Within EAM (force field), FeCoNi₂ (space group I4/mmm, #139) (-1.2% biaxial strain parallel to (001)) is found to have an atomic volume of 11 Å^3/atom.
lead(II) telluride (space group P6₃/mmc, #194) (ε_[0001] = -1%, uniaxial) was studied in DFT (r2SCAN), where its atomic volume equals 35 Å^3/atom. In experiments on unstrained PbTe (Fm-3m), the volume is 33.36 Å³/atom (120 K, diffraction).
Pt3AgCu4 (space group Pmm2) (-1% uniaxial strain along [010]) was studied in r2SCAN+D3(BJ)-ATM, where its average DOS within approximately ±0.2 eV of the Fermi level equals 0.446 states/eV per atom, its strain energy per atom equals 0.256 meV/atom and its uniaxial tensile stress (negative in compression) equals -0.655 GPa.
Within GFN1-xTB (tight binding), Pb₅SSe₄ (space group C2/m, #12) (-1% biaxial strain parallel to (001)) is found to have an atomic volume of 25 Å^3/atom.
NiCuAl (space group Imma, #74) (at 4.5 gigapascals) was studied in r2SCAN-L, where its average DOS within approximately ±0.2 eV of the Fermi level equals 0.500 states/eV per atom.
Within DFT (r2SCAN), PbSiC2 (space group Pmm2) (at 2 GPa) (remark: doubtful) is found to have a mean Fermi velocity ⟨vF⟩ of 7.432 10⁵ m/s.
Within HSE06+D3, carbon oxysulfide (space group R3m, #160) (at 2 gigapascals) is found to have a lowest optical-branch frequency at the BZ center (negative for an imaginary mode) of 127.6 cm⁻¹.
Re₃Si (space group Fm3̄m, #225) was studied in DFT (LDA) (remark: without LO-TO splitting), where its top zone-centre optical mode equals 248 cm⁻¹.
Mg3ZnS4 (space group P-43m) was studied in HSE06+BSE, where its 589 nm refractive index with excitonic contributions included equals 2.293.
Within hybrid DFT (HSE06), BaLi2GeSSe3 (space group P1) is found to have a formation energy per atom of -1.3 eV/atom.
Cd₃ZnO₄ (space group Cmmm, #65) was studied in hybrid DFT (HSE06), where its calculated band gap equals 0.9 eV. Experimentally, Cd3ZnO4 (alloy, Fm-3m) has an optical gap of 2.8 eV.
Zr₂CrHf₂Mn (space group Cmcm, #63) (lattice parameters set to Zr₂CrTi₂Mn values) was studied in hybrid DFT (HSE06) (remark: doubtful: it relaxed to a cell whose proportions differ from the given one's by over 8%), where its average DOS within approximately ±0.4 eV of the Fermi level equals 0.595 states/eV per atom.